| crystal | space group | system | method | remark | result | observed |
|---|---|---|---|---|---|---|
| MFM capacitor at V = 0 (film: Pca21 Hf₀.₅Zr₀.₅O₂ (001), both electrodes: VN (111) with V termination) | - | 8 cation planes thick, ordered alloy, rock-salt VN strained to fit the film, abrupt single-domain model, polarization counted from cubic fluorite, at the interface that the polarization points toward | r2SCAN+rVV10 | not checked against measurements | surface density of contacts between the film's Hf and the electrode's V 12.6 per nm²; minimum Hf(film)–V(electrode) interatomic distance d_min 2.79 Å; average length of interfacial contacts between Hf atoms of the film and V atoms of the electrode 3.17 Å | - |
| 1L-GeS in the SnS-type phase | - | at +2% strain along the zigzag axis with the other axis held, in a form with the polar displacement turned along the zigzag axis, on the polar form's lattice | r2SCAN | not checked against measurements | energy difference ΔE relative to the polar phase 922.79 meV per 4-atom cell | - |
| tetragonal (P42/nmc) Hf0.5Zr0.5O2 with Mg on 6.25% of the cation sites and compensating vacancies on 3.12% of the O sites | - | clamped to the polar phase's (111) plane at 0% biaxial strain, in its own lowest orientation, one quasi-random Hf15Zr15Mg2O62 cell | LDA | the same calculation in r2SCAN+rVV10 missed its lab check; the tetragonal cell is distorted, and is tetragonal only on average | mean static dielectric constant at fixed strain 30.7; static relative permittivity perpendicular to the film plane, strain held fixed, 4-fold axis inclined about 55° to the normal 29.4; minimum principal value of the static relative permittivity tensor at fixed strain 21.9; intermediate principal static κ at fixed strain 33.7; largest principal static dielectric constant at fixed strain 36.6 | - |
| free pair of neutral chlorine and bromine atoms | - | lowest potential curve found, separated-atom asymptote set to zero | scalar-relativistic MP2 | not checked against measurements | pair potential V(r) at r = 0.4 Å 2167.8 eV; pair potential V(r) at r = 0.45 Å 1601.7 eV; pair potential V(r) at r = 0.5 Å 1173.3 eV; pair potential V(r) at r = 0.6 Å 651.0 eV; pair potential V(r) at r = 0.7 Å 395.2 eV; pair potential V(r) at r = 0.8 Å 256.1 eV | - |
| β-Si3N4 | P63/m | interstitial Ta, charge 0, spin 1/2, about S6 symmetry, nucleus: Si with 4 N at 1.73 to 1.74 Å, 5.76 Å from the atom with the most spin, mean of 6 alike | HSE06 | the isotropic part lacks core polarization | ²⁹Si principal hyperfine coupling constant (smallest in magnitude) 0.41 MHz; ²⁹Si hyperfine parameter A2 (principal values ordered by magnitude) 0.68 MHz; largest-magnitude principal component of A(²⁹Si) 0.71 MHz | - |
| tetragonal barium titanium oxide | - | Nᵢ | DD-RSH-CAM | the perfect host is probably unstable at 0 K | dNN(N–O) at q = +3 1.23 Å; dNN(N–O) at q = +2 1.33 Å; dNN(N–O) at q = 0 1.29 Å; dNN(N–O) at q = -1 1.39 Å | - |
| (110) face of bare molybdenum | - | ordered monolayer of the carboxylic acid C13H10O2 (R-COOH → RCOO* + ½ H2, R = biphenyl-4-yl) | optB88-vdW on rev-vdW-DF2 geometries | not checked against measurements; a small difference, which magnifies errors; at one density or more, a carboxylate has bent over, and binds through its carbon too | energy change per molecule added on taking the packing density from 3.58 to 4.09 per nm² (negative if energy is released) -3.3 eV; energy change per molecule added on taking the packing density from 4.09 to 4.77 per nm² (negative if energy is released) -3.1 eV | - |
| bare NiO(100) | - | reaction Ni* + Hacac(g) → Ni(acac)* + H* (on O) at a top Ni atom (originally bonded to 5 O), 1.38 nm² cell | ωB97M-V//r2SCAN+rVV10 | not checked against measurements | reaction energy of ligand uptake -1.36 eV | - |
| LaGaBi₂ | P6/mmm | - | r2SCAN | without dispersion, so weakly bound layers or chains may lie too far apart | cell length a 13.711 Å; unit-cell edge length c 4.383 Å | a = 13.548, c = 4.394 Å (295 K, diffraction) |
| polar Pca2₁ ZrO₂ containing Gd on 6.25% of cation sites together with compensating O-site vacancies on 1.56% of O sites | - | (001)-oriented film, ε = +3% (biaxial), one Zr₃₀Gd₂O₆₃ special quasirandom structure, monodomain, x1 along the long cell axis, x3 along P referenced to fluorite | PBEsol | not checked against measurements | elastic stiffness C11 175 GPa; elastic stiffness C22 310 GPa; elastic stiffness C33 314 GPa; elastic stiffness C23 99 GPa; elastic stiffness C13 61 GPa; elastic stiffness C12 38 GPa | - |
| phosphosilicate glass with one P to eight Si (modelled as Si32P4O74) | - | one CH4 molecule, at one cell's bottleneck, centred 2.82 Å from the nearest atom of the undisturbed glass, closest contact H to O 2.44 Å | r2SCAN+rVV10 | not checked against measurements; the glass is a bond-switching model; bonds of the glass change; the gas only turns or shifts at the saddle; counted from a lower form of the glass; one of the path's saddles is unconfirmed, so the barrier may be too low | gas permeation barrier, taken as the maximum insertion energy along the easiest path through the glass with respect to the free gas 1.24 eV; migration energy Em (deepest site to the peak of the lowest-barrier path across the glass) 1.55 eV; ZPE correction to the permeation barrier 0.11 eV | - |
| removal of one bromine atom from an isolated NbBr₂ molecule to leave NbBr | - | - | CCSD(T)//ωB97X-D3(BJ) | not checked against measurements | 0 K bond dissociation energy 4.44 eV | - |